DFT (PBEsol) run on ThZr2O6 [No. 12] finished: static εr = 18.0
DFT (r2SCAN) run on RbI [No. 221], cell parameters taken from CsI finished: orientationally averaged effective hole mass (harmonic average) = 1.123 m_0
PET-OMat-S (machine-learned potential) run on KLuSeTe [No. 25] finished: ΔHf = -1.29 eV atom⁻¹
DFT (PBE) run on ordered Zr0.25Hf0.75Si [No. 6], biaxial ε∥ = -2.4%, (001) plane finished: calculated bandgap = 0.00 eV
PET-OMAD-S (machine-learned potential) run on Sb2WO6 [No. 41] finished: cell volume per atom = 13.5 Å^3/atom; vs experimental value: Sb2WO6 (P-1): volume 14.04 Å³/atom (295 K, diffraction)
SCAN run on K2Pb2Se5 [No. 15] finished: cell volume per atom = 30.3 Å^3/atom
DFT (PBE) run on SnSi7C8 [Cm], -3% uniaxial strain along [001] finished: longest Si bond length in the first coordination shell = 1.972 Å, average lateral strain = 0.498 %
DFT (PBEsol) run on TiNiSi4 [No. 166], -1% [11-20] uniaxial strain finished: cell volume per atom = 14.4 Å^3/atom
DFT (LDA) run on SnS2, free-standing 2D crystal, biaxially strained in plane by +0.75% finished: min. optical phonon freq. at Γ (imag. as negative) = 196.7 1/cm
rVV10 run on AlB2N3 [Amm2] finished: cell volume per atom = 10.6 Å^3/atom
TASK run on RbMnSb [P4/nmm], +3% biaxial strain in the (001) plane finished: largest local spin magnetic moment μ_spin = 4.293 μB; vs experimental value: unstrained RbMnSb (P4/nmm): ordered moment 4.22 μB (powder, for Mn, 9.9 K, neutron diffraction)
RPBE run on ordered Al0.5In0.5N [No. 166] finished: cell volume per atom = 10.9 Å^3/atom
GW (G₀W₀@PBE) run on zinc-blende InP [No. 216], biaxial ε∥ = +1.5%, (001) plane finished: calculated smallest direct gap = 1.020 eV; vs experimental value: unstrained InP (sphalerite, F-43m): band gap 1.35 eV (at Γ)
DFT (PBE) run on VNi15Al4 [P4/mmm] finished: calculated k-mesh bandgap (can be wider than the actual bandgap, values under 0.1 eV given as 0) = 0.00 eV
DFT (PBE) run on PtCrO2 [No. 12], -3% [001] uniaxial strain finished: magnetic moment per atom = 0.00 μB per atom
HSE06@PBE run on InTe, sheet finished: calculated bandgap = 1.90 eV
PET-OMat-S (machine-learned potential) run on VWN2 [Imm2] finished: cell volume per atom = 9.5 Å^3/atom
PET-MAD-S 1.6+D3(BJ) (machine-learned potential) run on Sb2SSeTe [R3m], -1.5% biaxial strain in the (0001) plane finished: elastic strain energy = 3.033 meV/atom, mean in-plane normal stress in the tension-positive convention = -1.189 GPa
DFT (PBEsol) run on cubic perovskite SrCoO3 [No. 221], biaxial ε∥ = -2%, (001) plane finished: ρ = 6.088 g/cm3, ⟨dNN⟩ = 2.021 Å, shortest O nearest-neighbour distance = 1.851 Å, longest O bond length in the first coordination shell = 1.937 Å, (001) out-of-plane strain = 2.590 %; vs experimental value: unstrained SrCoO3 (perovskite, Pm-3m): density 5.605 g/cm³ (from unit-cell volume)
vdW-DF-C09 run on BaMnIrAs2 [No. 119] finished: cell volume per atom = 20.6 Å^3/atom
DFT (r2SCAN) run on TiNi2In [Fm-3m], +1.5% biaxial strain in the (001) plane finished: density of states within about 0.2 eV of the Fermi energy = 0.830 states/eV per atom, average electron speed at the Fermi level = 2.909 10⁵ m/s, elastic strain energy = 2.936 meV/atom, mean in-plane normal stress in the tension-positive convention = 2.411 GPa
DFT (PBE) run on TaSbO5 [No. 107], P = 10 GPa finished: cell volume per atom = 17.4 Å^3/atom
DFT (r2SCAN) run on antiperovskite Mn3GaC [No. 221], ISPIN = 1 (remark: doubtful: it includes the strain energy of another functional's geometry) finished: energy difference ΔE with respect to the ferromagnetically initialised state = 447.6 meV per Mn atom
DFT (PBEsol) run on Co4GeSi3 [P21], +1% uniaxial strain along [001] finished: elastic strain energy = 0.952 meV/atom, longitudinal stress in uniaxial tension (+) or compression (−) = 2.884 GPa